Computed values

GeSSe (P3m1, #156) by optB88-vdW → V/N 22.1 Å^3/atom
NaBa₃BiO₆ (R3̄c, #167) by MACE-MPA-0 (machine-learned potential) → V/N 18.1 Å^3/atom
Ca2Sn2O5Te (I422), at 2 GPa by r2SCAN → V/N 15.4 Å^3/atom
In₅N₂As₃ (C2, #5), (001) in-plane biaxial strain of -0.5% by LAK → V/N 23.3 Å^3/atom
ordered W₀.₈Mo₀.₂N (Cm, #8), under 4 GPa by r2SCAN → V/N 10.1 Å^3/atom
YPb₃ (Pm3̄m, #221), under 10 GPa by PBE → V/N 25.4 Å^3/atom [expt.: YPb3 (Pm-3m) at ambient pressure: volume = 27.89 Å³/atom (diffraction)]
Ga₂NP (P3m1, #156) by PBEsol → V/N 15.5 Å^3/atom
PtPdNi2Ge4 (Pm) by MACE-MPA-0 (machine-learned potential) → V/N 15.2 Å^3/atom
LaNi₂P₂ (I4/mmm, #139) by SCAN (remark: doubtful: it relaxed to a cell whose proportions differ from the given one's by over 8%) → V/N 15.8 Å^3/atom [expt.: volume = 15.47 Å³/atom (diffraction)]
WNbCo₄ (F4̄3m, #216) by PBEsol → V/N 11.9 Å^3/atom
YCoCu (Imma) by MACE-MPA-0 (machine-learned potential) → V/N 15.9 Å^3/atom
CdZn4STe4 (Imm2) by MACE-MPA-0+D3(BJ) (machine-learned potential) → V/N 27.7 Å^3/atom
ordered Cs₀.₇₅Rb₀.₂₅Cl (Cmmm, #65), (001) in-plane biaxial strain of +1% by PBE → V/N 36.6 Å^3/atom
zinc-blende Si₀.₅Ge₀.₅ by RPBE → V/N 22.6 Å^3/atom
ordered AlP₀.₅As₀.₂₅Sb₀.₂₅ (P4̄2m, #111), uniaxial [110] strain of -2.4% by PBE → V/N 23.4 Å^3/atom
B2 ruthenium monosilicide by PBE → V/N 12.7 Å^3/atom
AuAg₃ (Cmmm, #65) by PBE → V/N 17.8 Å^3/atom
cubic double perovskite strontium magnesium tungstate by MACE-MPA-0 (machine-learned potential) → V/N 12.9 Å^3/atom
InGaZnO₄ (IGZO) (R3m, #160), (0001) in-plane biaxial strain of -1% by PET-MAD-S 1.6 (machine-learned potential) → V/N 11.5 Å^3/atom
Fe₃NiB₄ (Imm2, #44) by PBEsol → V/N 7.8 Å^3/atom
3R-ScAgO₂ by PBEsol → V/N 13.6 Å^3/atom
ordered Ga₀.₅Al₀.₅N (P3m1, #156), (0001) in-plane biaxial strain of -1.2% by PBE → V/N 11.0 Å^3/atom
ordered Sn₀.₅Ge₀.₂₅Si₀.₂₅ (P3m1, #156), (0001) in-plane biaxial strain of -0.75% by GFN1-xTB (tight binding) → V/N 27.7 Å^3/atom
HgSO₄ (mercuric sulfate) (F4̄3m, #216), under 8 GPa by PBE → V/N 22.9 Å^3/atom [expt.: HgSO4 (Pmn21) at ambient pressure: volume = 12.59 Å³/atom (diffraction)]